Computed values

Within optB86b-vdW+SOC, Pd5AuAg2 (P2/m, #10) is found to have a DOS near EF (about ±0.2 eV) of 1.091 states/eV per atom.
ordered Na0.5Li1.5BF5 (C2/m, #12) (+1% biaxial strain in the (001) plane, other dimensions held) was studied in BEEF-vdW, where its calculated electronic band gap equals 7.19 eV.
Sr2TaNO3 (Cmcm) (-1.2% biaxial strain in the (010) plane) was studied in r²SCAN, where its lowest optical-branch frequency at the BZ center (negative for an imaginary mode) equals -52.97 cm⁻¹, its ε∞ (isotropic average) equals 5.079 and its n_avg (long-wavelength limit, mean over directions) equals 2.254.
Within GGA-PBEsol, AuAg4Sn (C2/m, #12) is found to have a DOS near EF (about ±0.2 eV) of 0.277 states/eV per atom.
Cu2MgSnS4 (I-4) was studied in vdW-DF3-opt2, where its volume equals 20.7 Å3/atom.
Within GGA-PBEsol, In3GaAsN2Sb (Cm, #8) is found to have a formation energy of 0.04 eV atom⁻¹.
Within Stillinger-Weber (force field), Cd3Zn3SeTe5 (P3m1, #156) (at 1.5 GPa) (remark: without LO-TO splitting) is found to have a highest optical phonon frequency at Γ of 296 cm⁻¹.
Sc3LiIn3Si2 (P-62m, #189) was studied in PET-OMAD-S (machine-learned potential), where its lowest optical-branch frequency at the BZ center (negative for an imaginary mode) equals 97.29 cm⁻¹.
Within MACE-MPA-0 (machine-learned potential), ordered Ta0.5Nb1.5Ni (Amm2, #38) is found to have a volume of 15.7 Å3/atom.
PbCdSn2Se4 (P2/m) (-1.5% uniaxial strain along [100]) was studied in HISS, where its strain energy equals 1.095 meV/atom and its longitudinal stress in uniaxial tension (+) or compression (−) equals -0.871 GPa.
Within BEEF-vdW, SbPSe (Immm, #71) is found to have a formation energy of 0.20 eV atom⁻¹.
orthorhombic InVO4 was studied in TM (remark: doubtful: the cell isn't fully relaxed), where its volume equals 13.6 Å3/atom. Experiment gives InVO4 (Cmcm) a volume of 13.53 Å³/atom (diffraction).
CdPtSn2O6 (Cmmm) (-1.5% uniaxial strain along [001]) was studied in r²SCAN (remark: without LO-TO splitting), where its highest optical phonon frequency at Γ equals 730 cm⁻¹.
Within PET-MAD-S 1.6 (machine-learned potential), LiMgAs (F-43m, #216) is found to have a volume of 19.5 Å3/atom.
Within SevenNet-l3i5 (machine-learned potential), AlGe2Sb (I-42d, #122) is found to have a lowest optical-branch frequency at the BZ center (negative for an imaginary mode) of 56.14 cm⁻¹.
Within r²SCAN+SOC, Zr4N3O (Cmmm, #65) is found to have a volume of 12.1 Å3/atom.
Within r²SCAN, ordered RbLiTe0.5Se0.5 (Imma, #74) is found to have a highest zone-center phonon frequency of the computed cell of 338.4 cm⁻¹ and a ΔE_mix vs. P4/nmm RbLiTe and P4/nmm RbLiSe of 12.14 meV/atom.
YSc2InN4 (I4/mmm, #139) (+2% uniaxial strain along [110], other dimensions held) was studied in evGW0@r²SCAN, where its calculated electronic band gap equals 1.72 eV.
NbAuAl2 (P4/mmm, #123) was studied in rev-vdW-DF2, where its formation energy equals -0.29 eV atom⁻¹.
Within HISS+SOC, ordered Ba0.5Sr0.5SO4 (R-3, #148) is found to have a bulk modulus B of 47 GPa.
Within PET-OMat-S (machine-learned potential), ordered Hf1.5Ti0.5CSi (P3m1, #156) is found to have a lowest optical-branch frequency at the BZ center (negative for an imaginary mode) of 66.55 cm⁻¹.
Within r²SCAN, GeSb2STe3 (R3m) is found to have a calculated direct band gap of 0.303 eV.
Within PET-OMat-S (machine-learned potential), ordered Si0.125Ge0.875 (R3, #146) is found to have a formation energy of 0.13 eV atom⁻¹.
PbCdS2 (Amm2, #38) was studied in HSE, where its calculated direct band gap equals 1.714 eV.
Within r²SCAN, KLiO (Cmce) (+1.5% shear strain between [100] and [010]) is found to have a lowest optical-branch frequency at the BZ center (negative for an imaginary mode) of 28.55 cm⁻¹, an ε∞ (isotropic average) of 2.836 and a n_avg (long-wavelength limit, mean over directions) of 1.684.
Gd3ScC (Pm-3m) was studied in optB86b-vdW+U, where its calculated electronic band gap equals 0.00 eV.
SnSi2CGe2 (Imm2, #44) was studied in BEEF-vdW, where its formation energy equals 0.39 eV atom⁻¹.
RbLiSO4 (F-43m, #216) was studied in GGA-PBEsol (remark: doubtful), where its hole eff. mass (directional harmonic avg.) equals 2.612 mₑ.
Within LDA, Li3NbO4 (I4/mmm, #139) (at 6 GPa) (remark: doubtful) is found to have an ε∞ (isotropic average) of 4.980 and a n_avg (long-wavelength limit, mean over directions) of 2.232.
Within MACE-MPA-0+D3(BJ) (machine-learned potential), Ca4Bi6O13 (Amm2, #38) is found to have a formation energy of -2.09 eV atom⁻¹.
CsSr2SbO (P4/mmm) was studied in GGA-PBEsol, where its VRH shear modulus G equals 22.40 GPa, its Young's modulus (Voigt–Reuss–Hill average) equals 56.71 GPa, its stiffness matrix element C11 equals 68.71 GPa, its stiffness matrix element C12 equals 42.92 GPa, its stiffness matrix element C13 equals 12.79 GPa and its stiffness matrix element C33 equals 89.21 GPa.
Within PBE0-1/3, Ca3ZnO4 (Cmmm, #65) is found to have a calculated electronic band gap of 6.12 eV.